SrSnO3 in R-3c; GGA-PBEsol; cell volume per atom: 13.3 A^3/atom [measured: SrSnO3 (Pnma): volume = 13.13 Å³/atom (diffraction)]